Simulation summary

compound	space group	case	theory	remark	result	observed
RbCrF6	R-3, No. 148	-1.2% biaxial strain in the (0001) plane	LDA+U	-	maximum local spin moment 1.065 μ_B; E(ε) − E(0) 1.726 meV/atom; average in-plane stress (tensile positive) -1.007 GPa	-
vanadium(II) selenide	P6_3/mmc, No. 194	-1% uniaxial strain along [0001]	HSE06 hybrid DFT	not the ground state	maximum local spin moment 2.736 μ_B; E(ε) − E(0) 0.756 meV/atom; uniaxial stress σ (positive in tension) -1.249 GPa	-
copper cobalt tin sulphide	I-42m, No. 121	-	r2SCAN+rVV10	not the ground state	maximum local spin moment 2.302 μ_B	-
CrAlF6	R-3, No. 148	-	mBJ	-	maximum local spin moment 2.754 μ_B	-
K2CuF2Br2	C2/m, No. 12	-	BEEF-vdW	-	maximum local spin moment 0.589 μ_B	-
Tl2VF6	Fm-3m	-0.8% uniaxial strain along [111]	PBEsol+SOC	-	maximum local spin moment 0.962 μ_B; largest orbital moment magnitude on any atom 0.067 μ_B	-
La2FeAlO6	I4/m, No. 87	+3% biaxial strain in the (001) plane, other dimensions held	PBEsol+U	not the ground state	maximum local spin moment 4.254 μ_B	-
CuNiGe3O8	Cm, No. 8	-0.75% biaxial strain in the (100) plane	HISS	-	maximum local spin moment 1.759 μ_B; E(ε) − E(0) 1.773 meV/atom; average in-plane stress (tensile positive) -3.775 GPa	-
AgNi2AlO4	I-42m	-	r2SCAN+rVV10	-	maximum local spin moment 1.587 μ_B	-
nickel orthogermanate	Fd-3m, No. 227	-	vdW-DF2	-	maximum local spin moment 1.574 μ_B	ordered moment 2.2 μB (cubic, for Ni, 4.2 K)
Cs2KMoBr6	Fm-3m, No. 225	-	DD-r2SCANH	-	maximum local spin moment 2.474 μ_B	-
FeAuF6	R-3, No. 148	+1.6% biaxial strain in the (10-10) plane, other dimensions held	N12-SX	-	maximum local spin moment 4.142 μ_B	-
NaMoTl2F6	Fm-3m, No. 225	-1% biaxial strain in the (111) plane	DFT-LDA	-	maximum local spin moment 2.517 μ_B	-
ordered CuSn0.5Si0.5O3	Pmm2, No. 25	+1.5% shear strain between [100] and [010]	GGA-PBEsol	not the ground state; doubtful: it relaxed to a cell whose proportions differ from the given one's by over 8%	maximum local spin moment 0.608 μ_B; E(ε) − E(0) 0.208 meV/atom; shearing stress 0.370 GPa	-
CoPt7	Fm-3m, No. 225	-	DFT-LDA	-	maximum local spin moment 1.981 μ_B	-
MnCr2S4	P-1	-	AM05	-	maximum local spin moment 3.696 μ_B	MnCr2S4 (Fd-3m): ordered moment 4.7 μB (for Mn, at 4.2 K, by neutron diffraction)
GeCu2O4	C2/c, No. 15	+2.4% uniaxial strain along [100], other dimensions held	r2SCAN meta-GGA	-	maximum local spin moment 0.684 μ_B; E(ε) − E(0) 6.658 meV/atom; uniaxial stress σ (positive in tension) 8.110 GPa	unstrained GeCu2O4 (I41/amd): ordered moment 0.89 μB (for Cu, 2 K, neutron powder diffraction)
TaFe2Al	Fm-3m, No. 225	on the lattice of VFe2Al	rSCAN	-	maximum local spin moment 0.000 μ_B	-
CsRhF6	R-3, No. 148	-	r2SCAN meta-GGA	-	maximum local spin moment 1.125 μ_B	-
zinc-blende manganese monotelluride	-	on the lattice of MgTe	WC	-	maximum local spin moment 4.412 μ_B	unstrained MnTe (NiAs type, P63/mmc): ordered moment 5 μB (for Mn)
MnC2N2SeS	Cm, No. 8	-	DFT-LDA	not the ground state	maximum local spin moment 4.560 μ_B	-
RuAuF6	R-3	-	vdW-DF-C09	not the ground state	maximum local spin moment 1.784 μ_B	-
Cu2Ge3O8	C2/m, No. 12	-	HSE06 hybrid DFT	not the ground state; doubtful: two programs disagree under PBEsol	maximum local spin moment 0.784 μ_B	-
LiSmS2	R-3m, No. 166	+3.38% shear strain between [0001] and [11-20]	HSE06 hybrid DFT	-	maximum local spin moment 4.945 μ_B	-